Simulation summary

* InAl4N2P3 in R3m, +1% biaxial strain in the (0001) plane: DFT (PBEsol) volume 17 Å³ per atom
* TaNi4Al5 in P4/mmm: DFT (PBEsol) volume 13 Å³ per atom
* C2Cl4N3P in Cmcm: r²SCAN+D3(BJ) volume 19 Å³ per atom
* Sc2Te3 in Fddd: DFT (PBEsol) volume 29 Å³ per atom [expt.: volume 29.41 Å³/atom (298 K, diffraction)]
* Sc4Co2NiZn in R-3m, +3% uniaxial strain along [1-100]: HSE06 hybrid DFT volume 16 Å³ per atom
* In5AsSb4 in R3m, rhombohedral, +1.5% (0001) biaxial strain: optB88-vdW volume 36 Å³ per atom
* TiCoPtAl in Pmma, +1.5% uniaxial strain along [010]: EAM (force field) volume 15 Å³ per atom
* Cl in Cmce, at 1.5 GPa: PET-OMat-S+D3(BJ) (machine-learned potential) volume 24 Å³ per atom [expt.: Cl (Cmce) at ambient pressure: volume 27.89 Å³/atom (55 K, diffraction)]
* C10H10Cl4N2Pt in C2/m, at 1.5 GPa: r²SCAN+rVV10 volume 11 Å³ per atom [expt.: C10H10Cl4N2Pt (C2/m) at ambient pressure: volume 11.74 Å³/atom (173 K, diffraction)]
* Ni2Se3 in R-3m: r²SCAN+rVV10 volume 17 Å³ per atom
* Ga2Al3AsSb4 in Cm, monoclinic, +2% [010] uniaxial strain: r2SCAN meta-GGA volume 28 Å³ per atom
* Ba2Zn2GeSn in P-6m2, hexagonal, +1.5% [0001] uniaxial strain: SevenNet-l3i5 (machine-learned potential) volume 31 Å³ per atom
* C4H10F4GeS2 in P2_1/c, monoclinic, at a pressure of 3 GPa: HSE06+D3(BJ) volume 9 Å³ per atom [expt.: C4H10F4GeS2 (P21/c) at ambient pressure: volume 10.28 Å³/atom (120 K, diffraction)]
* Mn4Bi3 in C2/m, monoclinic: PET-OMat-S (machine-learned potential) volume 22 Å³ per atom
* La3Al15Zr5O37 in Cc, monoclinic: r2SCAN meta-GGA (remark: doubtful: the cell isn't fully relaxed) volume 11 Å³ per atom
* Al6Te7Se in Pm, monoclinic, at a pressure of 0.5 GPa: rev-vdW-DF2 volume 26 Å³ per atom
* Ti3VMo4Pd4 in Amm2: DFT (PBEsol) volume 15 Å³ per atom
* MgHg5Te6 in P3m1: SevenNet-l3i5 (machine-learned potential) volume 37 Å³ per atom
* monoclinic aluminum orthoniobate in C2/m, monoclinic, -0.8% [010] uniaxial strain: r2SCAN meta-GGA volume 12 Å³ per atom
* CrMoO6 in P4/mmm, tetragonal: DFT (PBEsol) volume 13 Å³ per atom
* Cs3K2AgSb2 in R-3m, -1.2% biaxial strain in the (10-10) plane: DFT (PBEsol) volume 39 Å³ per atom
* ZrPd2In in P4/mmm, tetragonal: HSE06 hybrid DFT volume 18 Å³ per atom
* Ti3V2N4 in C2/m: GFN1-xTB (tight binding) volume 9 Å³ per atom
* Fe8P2Sb5As in Cm, monoclinic: DFT (PBEsol) (remark: doubtful) volume 15 Å³ per atom
* Ti4GeC2P in P-6m2, hexagonal, +0.5% [11-20] uniaxial strain: DFT (PBEsol) volume 13 Å³ per atom
* 1T-titanium disulphide: DFT-LDA volume 17 Å³ per atom [expt.: volume 19.14 Å³/atom (diffraction)]
* ScCu2Ni2In in P-4m2, tetragonal: r2SCAN meta-GGA volume 14 Å³ per atom
* Sc3VRu4 in R-3m, rhombohedral, -1.5% (0001) biaxial strain: r2SCAN meta-GGA volume 15 Å³ per atom
* LaPd2GeSb in P4/nmm: vdW-DF3-opt1 volume 21 Å³ per atom
* Ba5Ga5Sn in P-6m2, hexagonal, -1.2% (0001) biaxial strain: DFT (PBEsol) volume 30 Å³ per atom
* NaCNS in Pbcm: DFT (PBEsol) volume 17 Å³ per atom [expt.: NaCNS (Pnma): volume 19.36 Å³/atom (diffraction)]
* Ba2Li6In in P-3m1, trigonal, -3% [0001] uniaxial strain: PET-OMat-S (machine-learned potential) volume 28 Å³ per atom